Formula  Space group  System  Functional  Remark  Result  expt.
Zr3Nb3C4  P3m1  -  r²SCAN  -  average volume per atom 14.6 A^3/atom  -
triclinic copper(II) tungstate  -  -  HSE  -  highest spin magnetic moment among all atomic sites 0.766 μ_B  ordered moment = 0.67 μB (for Cu)
W3MoO12  Pmm2  -  HSE06@PBE  -  computed bandgap 2.00 eV  -
MgAl2  Cmmm  -  r²SCAN  -  mass per unit volume 2.440 g/cm³; nearest-neighbor distance averaged over all atoms 2.894 Å; length of lattice vector a 4.146 Å; cell length b 12.46 Å; cell length c 4.126 Å  -
TiNiCu  I4mm  under uniaxial strain of +2% in the [110] direction  EAM (force field)  doubtful: it relaxed to a cell whose proportions differ from the given one's by over 8%  strain energy E_s 1.780 meV/atom; stress along the uniaxial loading direction (positive for tension) 2.209 GPa  -
LaYRh6Sn4  P6/mmm  -  PET-OMat-S (machine-learned potential)  -  frequency of the lowest Γ-point optical mode (negative values denote imaginary frequencies) -66.94 cm-1  -
Ni2GeSi  Pmn2_1  +2.4% uniaxial deformation along [001], cell otherwise fixed  GGA-PBE  -  nearest-neighbor distance averaged over all atoms 2.335 Å; minimum distance from Ge to its nearest neighbors 2.378 Å; largest Ge–ligand distance in the first coordination shell 2.787 Å  -
NaAgClBr  R3m  -  GGA-PBE  -  computed lowest direct band-gap energy E_dir 2.289 eV  -
InBAl2As4  Pm  under uniaxial strain of -2.4% in the [100] direction  SevenNet-0 (machine-learned potential)  -  strain energy E_s 2.404 meV/atom; stress along the uniaxial loading direction (positive for tension) -1.361 GPa  -
ScYAl2O6  R3  -  SevenNet-0 (machine-learned potential)  -  elastic stiffness constant C44 90.50 GPa  -
rhombohedral lanthanum aluminum oxide  R-3c  +2.25% uniaxial deformation along [11-20], cell otherwise fixed  GGA-PBE  doubtful  hole effective mass m_h* harmonically averaged over directions 1.074 m₀  -
GeSi2  C2/m  -  r²SCAN  -  average volume per atom 21.0 A^3/atom  -
Y3Sc4N7  R-3m  R-3m order with 43% unlike pairs  PET-MAD-S 1.6 (machine-learned potential)  -  frequency of the lowest Γ-point optical mode (negative values denote imaginary frequencies) 81.58 cm-1  -
Cu2InScO4  P-3m1  -  GGA-PBEsol  -  frequency of the lowest Γ-point optical mode (negative values denote imaginary frequencies) 44.54 cm-1  -
MoSSe  -  two-dimensional (2D) nanosheet  Stillinger-Weber (force field)  without LO-TO splitting  top zone-centre optical mode 490 cm-1  -
In3Ag5Se4  Cm  -  GGA-PBEsol  -  mass per unit volume 7.281 g/cm³; nearest-neighbor distance averaged over all atoms 2.624 Å; length of lattice vector a 9.555 Å; cell length b 6.984 Å; cell length c 8.888 Å; interaxial angle β in the conventional cell 112.7 degrees  -